PET-OMat-S (machine-learned potential) gives Al₂TiInSb₄ (space group I4̄, no. 82) an E_form of -0.02 eV/atom.
r²SCAN gives Ga₂InYN₄ (space group I4̄, no. 82) (remark: without LO-TO splitting) a highest-frequency Γ mode without LO–TO splitting of 637 cm⁻¹.
PBEsol predicts that Li₄Rb₄Te₃Se (space group I4mm, no. 107) has a mean clamped-ion dielectric constant of 4.511, a directionally averaged long-wavelength refractive index of 2.124 and a signed birefringence (n_ε − n_ω) of -0.084.
HSE06 predicts that Fr2YInI6 (space group Fm-3m) (remark: without LO-TO splitting) has a highest-frequency Γ mode without LO–TO splitting of 155 cm⁻¹.
r²SCAN gives Mg2NiN2 (space group C2/m) a V/N of 12.0 Å³/atom.
PBEsol gives Bi₂LaNaO₆ (space group R3, no. 146) an electron effective mass m* of 0.52 m0.
HSE06 gives Hf2VMo2 (space group R-3m) a DOS near E_F (about ±0.2 eV) of 0.725 states/eV per atom, a shear modulus (VRH average) of 44.46 GPa, a Young's modulus E in the Hill approximation of 122.1 GPa, a c11 of 229.3 GPa, a c12 of 137.1 GPa and a c13 of 113.7 GPa.
LDA gives Ni₂CoIrSi₂ (space group P4mm, no. 99) a DOS near E_F (about ±0.2 eV) of 0.982 states/eV per atom, a DOS spin polarization near E_F of -29.12 % and a largest local magnetic moment (spin contribution) of 0.345 μ_B.
optB88-vdW gives ScAl5N6 (space group P3m1) (remark: doubtful: it includes the strain energy of another functional's geometry) an E_form of -1.82 eV/atom.
r²SCAN gives AuPdLaCa (space group Amm2, no. 38) a DOS near E_F (about ±0.2 eV) of 0.640 states/eV per atom, an average band velocity magnitude at E_F of 4.439 10⁵ m/s, a Drude plasma energy ħω_p averaged over directions of 3.973 eV and a directionally averaged resistivity–mean free path product of 16.23 10⁻¹⁶ Ω m².
PBEsol+D3(BJ) gives CuLaO₂ (space group P6₃/mmc, no. 194) (+1% biaxial strain in the (0001) plane) an energy difference ΔE with respect to the unstrained lattice of 1.751 meV atom⁻¹ and a mean in-plane normal stress in the tension-positive convention of 1.744 GPa.
HSE06 predicts that BeCd3STe3 (space group P3m1) has a computed direct gap E_g,dir of 1.246 eV and a harmonic mean of the directional hole effective masses of 0.299 m0.
HISS gives ZrTe (space group P6̄m2, no. 187) a DOS near E_F (about ±0.2 eV) of 0.092 states/eV per atom.
SevenNet-l3i5 (machine-learned potential) predicts that AlCdB₄ (space group Immm, no. 71) (remark: without LO-TO splitting) has a highest-frequency Γ mode without LO–TO splitting of 853 cm⁻¹.
r2SCAN+rVV10 gives Rh2LiSi2 (space group P4/mbm) a computed band-gap energy of 0.00 eV.
r2SCAN+D3(BJ) predicts that Hf₃SSe₂Te₃ (space group P3m1, no. 156) (-3% biaxial strain in the (0001) plane) has a V/N of 26.1 Å³/atom.
HSE06+D3(BJ) predicts that InSb₃Se₂Te₄ (space group R3m, no. 160) has a computed band-gap energy of 0.43 eV.
r²SCAN gives Al₂AsSb (space group P4̄m2, no. 115) (-1.5% uniaxial strain along [110]) an energy difference ΔE with respect to the unstrained lattice of 1.258 meV atom⁻¹ and an axial stress under uniaxial loading (tensile positive) of -1.012 GPa.
HSE12+SOC predicts that moncheite (PtTe₂) (+1% uniaxial strain along [11-20]) has a computed band-gap energy of 0.00 eV. When PtTe2 (layered 1T, P-3m1) is measured, the band gap is 0.5 eV (monolayer, scanning tunneling spectroscopy).
r²SCAN gives GaAg₂Sr (space group R3̄m, no. 166) (-0.8% uniaxial strain along [1-100]) (remark: without LO-TO splitting) a highest-frequency Γ mode without LO–TO splitting of 171 cm⁻¹.
r²SCAN gives FeZnP₂O₇ (space group P1, no. 1) (remark: doubtful) an electron effective mass m* of 8.54 m0.
r²SCAN gives fluorite-type Sn₂Pt (space group Fm3̄m, no. 225) a V/N of 22.6 Å³/atom. As measured, it has a volume of 22.25 Å³/atom (diffraction).
r²SCAN predicts that CrGe₂ (space group Fmmm, no. 69) has a DOS near E_F (about ±0.4 eV) of 0.238 states/eV per atom and a Γ-point frequency of the computational cell's topmost phonon branch of 301.2 cm⁻¹.
BLYP gives InPdNb₃Hf (space group P1, no. 1) a DOS near E_F (about ±0.4 eV) of 0.789 states/eV per atom.